When intermetallic Fe4CoPtNi2 in P4/mmm, tetragonal is calculated with EAM (force field) (remark: doubtful: it relaxed to a cell whose proportions differ from the given one's by over 8%; without LO-TO splitting), the maximum zone-center phonon frequency (no LO-TO splitting) is 315 cm⁻¹.
We ran GGA-PBEsol on Hg2Mg2TeSe3 in R3m, rhombohedral (remark: without LO-TO splitting) and found that its maximum zone-center phonon frequency (no LO-TO splitting) is 302 cm⁻¹.
When zinc-blende gallium antimonide in F-43m, cubic ((001) biaxial strain, ε = -2%) is calculated with SevenNet-l3i5 (machine-learned potential) (remark: without LO-TO splitting), the maximum zone-center phonon frequency (no LO-TO splitting) is 181 cm⁻¹. When GaSb (F-43m) is measured, the highest zone-centre phonon is 226 cm⁻¹ (by Raman scattering, on a bulk sample).
When the tungsten arsenide WAs in I41md, tetragonal is calculated with PET-MAD-S 1.6 (machine-learned potential) (remark: without LO-TO splitting), the maximum zone-center phonon frequency (no LO-TO splitting) is 279 cm⁻¹.
We ran PET-OMat-S (machine-learned potential) on AlGa2NP2 in Imm2, orthorhombic (remark: without LO-TO splitting) and found that its maximum zone-center phonon frequency (no LO-TO splitting) is 494 cm⁻¹.
When SiGe in P3m1 (+1.6% biaxial strain in the (0001) plane) is calculated with GFN1-xTB (tight binding) (remark: without LO-TO splitting), the maximum zone-center phonon frequency (no LO-TO splitting) is 408 cm⁻¹. Measurements on Si0.5Ge0.5 (diamond-type random alloy, Fd-3m) find a highest zone-centre phonon of 490 cm⁻¹ (film, 300 K, Raman scattering).
We ran CHGNet 0.3.0 (machine-learned potential) on the bismuth yttrium aluminum oxide Bi2YAlO6 in P4/mmm, tetragonal (remark: without LO-TO splitting) and found that its maximum zone-center phonon frequency (no LO-TO splitting) is 807 cm⁻¹.
When Hg3CdSTe3 in Pmm2, orthorhombic (uniaxial ε_[100] = +2.25%, ε_⊥ = 0) is calculated with Stillinger-Weber (force field) (remark: without LO-TO splitting), the maximum zone-center phonon frequency (no LO-TO splitting) is 319 cm⁻¹.
We ran PBE+D3(BJ) on NiClI in R3m, rhombohedral (at 2 GPa) (remark: without LO-TO splitting) and found that its maximum zone-center phonon frequency (no LO-TO splitting) is 231 cm⁻¹.
We ran Stillinger-Weber (force field) on an atomically thin sheet of molybdenum ditelluride (remark: without LO-TO splitting) and found that its maximum zone-center phonon frequency (no LO-TO splitting) is 331 cm⁻¹.
When the cobalt palladium nickel germanide CoPdNi2Ge4 in Pm, monoclinic is calculated with MACE-MPA-0 (machine-learned potential) (remark: without LO-TO splitting), the maximum zone-center phonon frequency (no LO-TO splitting) is 249 cm⁻¹.
We ran PET-MAD-S 1.6 (machine-learned potential) on Na4GeCS6 in Cm, monoclinic (remark: without LO-TO splitting) and found that its maximum zone-center phonon frequency (no LO-TO splitting) is 954 cm⁻¹.
We ran PET-OMat-S (machine-learned potential) on WNb6 in Fmmm (remark: without LO-TO splitting) and found that its maximum zone-center phonon frequency (no LO-TO splitting) is 196 cm⁻¹.
When the nickel silicide Ni7Si4 in P-6m2, hexagonal is calculated with GGA-PBEsol (remark: without LO-TO splitting), the maximum zone-center phonon frequency (no LO-TO splitting) is 433 cm⁻¹.
We ran PBE+D3(BJ) on the indium gallium phosphide InGaP2 in R3m, rhombohedral (constrained to the InGaAs2 lattice) (remark: without LO-TO splitting) and found that its maximum zone-center phonon frequency (no LO-TO splitting) is 299 cm⁻¹. As measured, unstrained InGaP2 (alloy, F-43m) has a highest zone-centre phonon of 372 cm⁻¹ (infrared transmission).
When SrCaO2 in Pnma is calculated with PET-OMat-S (machine-learned potential) (remark: without LO-TO splitting), the maximum zone-center phonon frequency (no LO-TO splitting) is 549 cm⁻¹.
We ran DFT-LDA on rock-salt ScN in Fm-3m (remark: without LO-TO splitting) and found that its maximum zone-center phonon frequency (no LO-TO splitting) is 315 cm⁻¹. Experimentally, ScN (Fm-3m) has a highest zone-centre phonon of 340.7 cm⁻¹ (film, spectroscopic ellipsometry).
We ran optB86b-vdW on tin monoxide in Pmn21, orthorhombic (remark: without LO-TO splitting) and found that its maximum zone-center phonon frequency (no LO-TO splitting) is 472 cm⁻¹.
We ran GGA-PBE on the scandium indium nitride ScInN2 in R3m, rhombohedral (remark: without LO-TO splitting) and found that its maximum zone-center phonon frequency (no LO-TO splitting) is 570 cm⁻¹.
We ran PET-MAD-S 1.6 (machine-learned potential) on cubic perovskite MoBaO3 in Pm-3m, cubic (at 20 GPa) (remark: without LO-TO splitting) and found that its maximum zone-center phonon frequency (no LO-TO splitting) is 679 cm⁻¹.
When an atomically thin sheet of ZrHfP2I2 is calculated with PET-OMat-S (machine-learned potential) (remark: without LO-TO splitting), the maximum zone-center phonon frequency (no LO-TO splitting) is 310 cm⁻¹.
We ran SevenNet-0 (machine-learned potential) on the lutetium rubidium telluride LuRbTe2 in I4/mcm, tetragonal (remark: without LO-TO splitting) and found that its maximum zone-center phonon frequency (no LO-TO splitting) is 153 cm⁻¹.
We ran GGA-PBEsol on L12 Ni3Ge in Pm-3m (on the lattice of Ni3Mn) (remark: without LO-TO splitting) and found that its maximum zone-center phonon frequency (no LO-TO splitting) is 310 cm⁻¹.
We ran GGA-PBE on ZrO2 in P42/nmc (remark: without LO-TO splitting) and found that its maximum zone-center phonon frequency (no LO-TO splitting) is 621 cm⁻¹. Experiment gives ZrO2 (P42/nmc) a highest zone-centre phonon of 648 cm⁻¹ (tetragonal, powder, Raman spectroscopy).
We ran rev-vdW-DF2 on YCaSbS in P4/mmm, tetragonal (remark: without LO-TO splitting) and found that its maximum zone-center phonon frequency (no LO-TO splitting) is 267 cm⁻¹.
We ran GGA-PBEsol on Ca3PSb in Pmm2 (-1.5% biaxial strain in the (010) plane) (remark: without LO-TO splitting) and found that its maximum zone-center phonon frequency (no LO-TO splitting) is 274 cm⁻¹.
When PbFI in P4/nmm is calculated with r²SCAN (remark: without LO-TO splitting), the maximum zone-center phonon frequency (no LO-TO splitting) is 273 cm⁻¹.
When intermetallic In2Cu in Fm-3m, cubic (-0.8% [001] uniaxial strain) is calculated with PET-OMat-S (machine-learned potential) (remark: without LO-TO splitting), the maximum zone-center phonon frequency (no LO-TO splitting) is 141 cm⁻¹.
When intermetallic CuCd in Pm-3m, cubic ((001) biaxial strain, ε = +1.5%) is calculated with optB88-vdW (remark: without LO-TO splitting), the maximum zone-center phonon frequency (no LO-TO splitting) is 150 cm⁻¹.
We ran MACE-MPA-0 (machine-learned potential) on NaAuTe in P63/mmc (-0.5% uniaxial strain along [0001]) (remark: without LO-TO splitting) and found that its maximum zone-center phonon frequency (no LO-TO splitting) is 141 cm⁻¹.
We ran PET-OMAD-S (machine-learned potential) on Ca3P2As4I4 in P3m1 (remark: doubtful: it relaxed to a cell whose proportions differ from the given one's by over 8%; without LO-TO splitting) and found that its maximum zone-center phonon frequency (no LO-TO splitting) is 373 cm⁻¹.
When the cadmium zinc gallium oxide CdZnGa4O8 in F-43m, cubic is calculated with MACE-MPA-0+D3(BJ) (machine-learned potential) (remark: without LO-TO splitting), the maximum zone-center phonon frequency (no LO-TO splitting) is 719 cm⁻¹.